1. rhombohedral Mg2HgZn2O5 (space group R3m, No. 160), pressurized to 3 GPa: HSEsol calculated lowest direct bandgap 1.124 eV
2. tetragonal Ag2CdVTe4 (space group I-42m, No. 121), uniaxial strain ε = -0.5% along [001]: DFT (r2SCAN) lowest zone-center optical phonon frequency (negative if imaginary) 32.54 cm^-1
3. trigonal Li3Ta2BiO9 (space group P-3m1, No. 164): hybrid DFT (HSE06) calculated lowest direct bandgap 3.898 eV
4. tetragonal In5Ga2P7 (space group I-4m2, No. 119): hybrid DFT (HSE06) calculated bandgap 1.6 eV
5. MgHgS2 (space group R-3m): DD-RSH-CAM calculated bandgap 3.0 eV
6. orthorhombic IrInS (space group Pmn21, No. 31): AM05 V/N 18 A^3/atom
7. B-niobium pentoxide: DFT (r2SCAN) enthalpy of formation -2.9 eV atom⁻¹; vs expt.: Nb2O5 (phase not stated): formation enthalpy = -1940 kJ/mol (298 K)
8. orthorhombic In2Ga3AlP6 (space group Pmm2, No. 25): DFT (r2SCAN) hole effective mass mh* harmonically averaged over directions 0.361 mₑ
9. rhombohedral ordered Mg0.5Hg0.5Te (space group R3m, No. 160): DFT (r2SCAN) theoretical density 5.758 g/cc, mean nearest-neighbor separation 2.812 Å, a-axis lattice constant 4.624 Å, unit-cell edge length c 22.43 Å, Hg-site bond length averaged over the 4 nearest neighbours 2.845 Å
10. cubic Fe3Ge (space group Fm-3m, No. 225), uniaxial strain ε = -2.4% along [111]: MACE-MPA-0 (machine-learned potential) V/N 12 A^3/atom; vs expt.: unstrained Fe3Ge (P63/mmc): volume = 12.21 Å³/atom (diffraction)
11. tetragonal BeCdSi2P4 (space group I-4, No. 82): DFT-LDA hole effective mass mh* harmonically averaged over directions 0.301 mₑ
12. hexagonal Sc3NiGa3Ge2 (space group P-62m, No. 189): DFT (r2SCAN) V/N 17 A^3/atom
13. monoclinic CaOCl (space group C2/m, No. 12): DFT-LDA V/N 18 A^3/atom
14. CuAu-I-type MnPd, uniaxial strain ε = +2% along [001]: hybrid DFT (HSE06) V/N 16 A^3/atom; vs expt.: unstrained MnPd (P4/mmm): volume = 14.84 Å³/atom (diffraction)
15. trigonal LiTlZrF6 (space group P312, No. 149), +3% (0001) biaxial strain, out-of-plane dimension fixed: DFT (PBEsol) (remark: without LO-TO splitting) highest optical phonon frequency at Γ 557 cm^-1
16. cubic Ca4Ni (space group Pm-3m, No. 221): SCAN+rVV10 DOS near EF (about ±0.2 eV) 0.669 states/eV per atom
17. orthorhombic NbCo2 (space group Immm, No. 71): DFT-LDA magnetic moment 0.4 Bohr magnetons per atom
18. tetragonal CsInS2 (space group I-4m2, No. 119): SG4 B0 33 GPa
19. TiP-type zirconium monoarsenide, under +3.6% shear between [11-20] and [0001]: DFT (r2SCAN) intrinsic resistivity at 300 K 39 micro-ohm cm; vs expt.: unstrained ZrAs (P63/mmc): resistivity = 393 μΩ cm (powder, 300 K, four-lead)
20. triclinic Fe4As3PTe4 (space group P1, No. 1): DFT (r2SCAN) maximum zone-centre phonon frequency ω_max of the modelled cell 389.8 cm^-1, mixing enthalpy with respect to P21/c FePTe and P21/c FeAsTe 5.061 meV/atom
21. Nb2Pd3 (space group Immm), -1.5% uniaxial strain along [010]: r2SCAN+SOC DOS near EF (about ±0.2 eV) 0.685 states/eV per atom, energy difference ΔE with respect to the unstrained lattice 1.692 meV/atom, uniaxial tensile stress (negative in compression) -2.418 GPa
22. rhombohedral Pb2CdSnS4 (space group R-3m, No. 166): PET-OMat-S (machine-learned potential) (remark: without LO-TO splitting) highest optical phonon frequency at Γ 239 cm^-1
23. monoclinic YScNb2O8 (space group P2, No. 3): SevenNet-l3i5+D3(BJ) (machine-learned potential) enthalpy of formation -3.1 eV atom⁻¹
24. L10 CoPd: DFT-LDA (remark: not the ground state) calculated bandgap 0.0 eV; vs expt.: Pd0.5Co0.5 (alloy): band gap = 0 eV (metallic, no gap)
25. cubic CaMnCr4Se8 (space group F-43m, No. 216): DFT (PBEsol) (remark: without LO-TO splitting) highest optical phonon frequency at Γ 287 cm^-1
26. tetragonal YHfAl (space group P4/nmm, No. 129): DFT (PBEsol) DOS near EF (about ±0.2 eV) 1.049 states/eV per atom, shear modulus (VRH average) 29.06 GPa, Young's modulus (Voigt–Reuss–Hill average) 76.99 GPa, elastic stiffness constant C11 100.4 GPa, elastic stiffness constant C12 69.78 GPa, elastic stiffness constant C13 51.37 GPa
27. rhombohedral Cd2Hg2ZnSe5 (space group R3m, No. 160): revTPSS (remark: doubtful: it includes the strain energy of another functional's geometry) enthalpy of formation -0.4 eV atom⁻¹
28. TiAuIn (space group P63/mmc): DFT (r2SCAN) (remark: doubtful: a missing or small moment may come from starting with too little spin, or none) ab-plane electron-phonon resistivity at 300 K 96.76 micro-ohm cm, c-axis electron-phonon resistivity at 300 K 25.23 micro-ohm cm
29. KTaAs2 (space group I-42d), +1.6% biaxial strain in the (001) plane: DFT (r2SCAN) lowest zone-center optical phonon frequency (negative if imaginary) 25.61 cm^-1
30. hexagonal C6N6O3 (space group P63/m, No. 176), pressurized to 1 GPa: DFT (r2SCAN) calculated lowest direct bandgap 2.499 eV
31. monoclinic MgCu2SnSe3Te (space group Cm, No. 8): HSEsol+SOC calculated bandgap 0.8 eV
32. Na5InO4 (space group C2/m): DFT (PBEsol) shear modulus (VRH average) 24.29 GPa, Young's modulus (Voigt–Reuss–Hill average) 62.99 GPa, maximum zone-centre phonon frequency ω_max of the modelled cell 505.1 cm^-1, Poisson's ratio (Hill) 0.297, polycrystalline longitudinal sound velocity 5.165 km/s, transverse elastic wave velocity in the polycrystal 2.777 km/s